First-principles data

LDA run on FeSi-type RuGe(001) surface, 9.7 Å thick film finished: theoretical band-gap energy = 0.0 eV [experiment: bulk RuGe (B20 cubic, P213): band gap = 0.15 eV (ceramic, electrical resistivity)]
r²SCAN run on ilmenite NaSbO3 [R-3], (10-11) surface, 9.0 Å film finished: theoretical band-gap energy = 2.3 eV [experiment: bulk NaSbO3 (ilmenite, R-3): band gap = 3.6 eV]
GGA-PBE run on ordered Zn0.5Cd0.5GeAs2 [I-4] finished: theoretical band-gap energy = 0.0 eV
HSE06 run on ordered W0.5Mo0.5Te2, isolated sheet finished: theoretical band-gap energy = 1.5 eV
GGA-PBE run on TiSiC2 [P63mc], (10-10) surface, 11.1 Å film finished: theoretical band-gap energy = 0.2 eV
GGA-PBEsol run on CoNiAl2, (110) film, about 8 Å thick, with In for the outermost Al finished: theoretical band-gap energy = 0.0 eV
GGA-PBE run on thortveitite-type Cd2V2O7(110) surface, 11.1 Å thick film finished: theoretical band-gap energy = 2.6 eV
HSE06@PBE run on cassiterite (SnO2), (001)-oriented surface, 6.4 Å thick film finished: theoretical band-gap energy = 2.4 eV [experiment: bulk SnO2 (rutile, P42/mnm): band gap = 3.54 eV (298 K, direct)]